First-principles data

[PBEsol] AgZrTeSe (space group R3m, No. 160): near-Fermi-level density of states (DOS, window half-width ≈ 0.2 eV) = 0.584 states/eV per atom, Fermi velocity averaged over the Fermi surface = 3.961 10⁵ m/s
[PBE+D3(BJ)] Rb5PF2 (space group P4/mmm, No. 123), cell parameters taken from Rb5PH2: avg. NN distance rNN = 2.871 Å, mean distance d_avg of the 5 nearest atoms from the F site = 2.790 Å
[PBE+D3(BJ)] S (space group P3121, No. 152), under biaxial strain of +2.25% in the (0001) plane, other dimensions fixed: avg. NN distance rNN = 2.076 Å, min. S–1NN distance = 2.076 Å, longest S–X distance (X = first-shell neighbor) = 2.076 Å
[r2SCAN] GeBi2Se2Te2, sheet (remark: doubtful): valence band maximum below the vacuum level = 6.12 eV
[r2SCAN] MgGeN2 (space group R3m, No. 160) (remark: without LO-TO splitting): highest phonon wavenumber at q = 0 (without LO–TO splitting) = 841 cm⁻¹
[r2SCAN] ZnMgSiO4 (space group Imma, No. 74), [010] axis strained uniaxially by -2.4%: V/N = 9.4 Å³/atom
[PBE] TaBi2SbO8 (space group Pmmm, No. 47): energy relative to the ordered Immm structure = -18.24 meV atom⁻¹
[PET-OMAD-S (machine-learned potential)] rhombohedral NbKO3, (0001) plane strained biaxially by -0.8%: softest optical mode frequency at q = 0 (negative if unstable) = 174.7 cm⁻¹
[PBE] Al2Co (space group P-3m1, No. 164): V/N = 13.6 Å³/atom
[PBE] Li2FeTe2 (space group P-4m2) (remark: not the ground state; doubtful): near-Fermi-level density of states (DOS, window half-width ≈ 0.2 eV) = 0.833 states/eV per atom
[PBE] Mg2CaAs2 (space group P-3m1, No. 164), under biaxial strain of +1.6% in the (0001) plane, other dimensions fixed: theoretical band-gap energy = 1.20 eV
[rigid-ion Morse (force field)] Mg6ZnO7 (space group R-3m), +2% uniaxial strain along [11-20]: V/N = 9.6 Å³/atom
[PBE] Mn2Pd3Sn (space group P-3m1): total magnetic moment per atom = 1.43 μB per atom
[Stillinger-Weber (force field)] ZnCd2SeTe2 (space group P3m1, No. 156), (0001) plane strained biaxially by +0.75%: ΔE vs. the undeformed cell = 1.004 meV atom⁻¹, average in-plane normal stress (+ tensile, − compressive) = 0.715 GPa
[PBEsol] Ga3AlAs4 (space group I-42m), +3% uniaxial strain along [100]: electron effective mass = 0.04 m0
[r2SCAN] AgGaTe2 (space group I-42d): theoretical min. direct gap = 0.715 eV [lab value: band gap = 1.32 eV]